1. Ge2 Hf1 O9 Sr3 (space group P-3m1): r2SCAN average volume per atom 11.9 Å^3/atom
2. Na2HgGeO4 (space group Pc): r2SCAN average volume per atom 14.8 Å^3/atom
3. O12 Pt1 Sr4 Ti3 (space group P4/mnc): r2SCAN ΔH_f -3.04 eV/atom
4. Pd2 Pt1 Zr1 (space group Cmcm), (001) facet, sites: 2: RPA, on RPBE's structures CO adsorption energy (RPA) -1.08 eV
5. H2 Mg1 O4 Sn1 (space group Pm): r2SCAN+rVV10 average volume per atom 9.9 Å^3/atom
6. Zn2NHF2 (space group Cc): r2SCAN self-trapping energy E_ST of a hole 0.67 eV, STH level depth 1.63 eV
7. Ac3 Cu4 Ge4 (space group Immm), (015) facet: r2SCAN work function φ 3.70 eV
8. S1 Sr2 Te1 (space group R-3m): HSE06 calculated energy band gap 2.41 eV
9. M-neodymium orthotantalate: r2SCAN0 (remark: 4f moments left out) net magnetic moment μ 0.00 μ_B/atom
10. MgSc2SnN4 (space group I4/mmm): r2SCAN ΔH_f -1.25 eV/atom
11. Si1 Ti2 (space group Fddd): r2SCAN net magnetic moment μ 0.01 μ_B/atom
12. Mo1 Nb2 O14 S2 (space group P-1), (001) facet: r2SCAN+rVV10 semilocal ionisation potential IP = E_vac − E_V 9.73 eV, semilocal electron affinity χ = E_vac − E_C 7.38 eV
13. alpha-BiB3O6 (space group C2): HSE06 ΔH_f -2.21 eV/atom
14. Sc8Ag4Ga3Sn (space group Pm-3m): PBEsol average volume per atom 19.3 Å^3/atom
15. Se7 Si4 Te1 (space group P2): HSE06 calculated energy band gap 2.90 eV
16. Ba5 La1 P32 Th25 (space group P2/m): PBEsol ΔH_f -1.44 eV/atom
17. Cd1 N6 Sn3 Zn2 (space group Pna2_1): r2SCAN+rVV10 calculated energy band gap 0.38 eV
18. Al1 Ge1 Li1 Se4 (space group I-4): r2SCAN+rVV10 net magnetic moment μ 0.00 μ_B/atom
19. As6 Co1 Pd2 (space group Pbca): r2SCAN net magnetic moment μ 0.00 μ_B/atom
20. Lu1 Ni1 (space group Pm-3m), (211) facet, non-spin-polarized: r2SCAN E_surf 1.46 J m⁻²
21. N3 Na1 S6 Zr6 (space group P-31m): r2SCAN net magnetic moment μ 0.00 μ_B/atom
22. Bi3 S6 Sb1 (space group Pmc2_1): HSE06 calculated energy band gap 1.88 eV
23. Ce7 Ni2 O16 (space group I4/mmm): r2SCAN+U shear modulus 74 GPa, tensile modulus 195 GPa
24. LaZr35 (space group P-6m2): r2SCAN B_0 95 GPa
25. GdAlO3 perovskite (space group Pnma): r2SCAN average volume per atom 10.3 Å^3/atom; vs experiment: volume = 10.38 Å³/atom (295 K, diffraction)
26. AsTe2 (space group C2/m): r2SCAN+rVV10 crystallographic density D_x 6.21 g/cm^3, energy relative to competing phases 58 meV atom⁻¹, cohesive energy 2.64 eV/atom, N(E_F) 0.37 per eV per atom
27. lithium metagallate (space group Pnma), (011) facet: r2SCAN+rVV10 E_surf 1.50 J m⁻²
28. Cu1 F6 Li1 Se2 Sr4 (space group P-4m2): the study of doping limits (r2SCAN, against HSE06's band edges) CBM energy minus n-type Fermi-level pinning energy 2.08 eV
29. I12 Na1 Rh1 Sc6 (space group R-3): r2SCAN+rVV10 B_0 22 GPa
30. C16 Cl6 K1 S2 Sc8 Zr12 (space group C2/m): r2SCAN shear modulus 40 GPa, tensile modulus 99 GPa
31. strontium carbonate (space group R3m): r2SCAN+rVV10 crystallographic density D_x 3.93 g/cm^3, cohesive energy 6.12 eV/atom; vs experiment: SrCO3 (strontianite, Pnma): density = 3.7 g/cm³ (298 K)
32. Au3 Ta1 Te4 (space group P-43m): r2SCAN+rVV10 crystallographic density D_x 8.88 g/cm^3, energy relative to competing phases 8 meV atom⁻¹, cohesive energy 3.92 eV/atom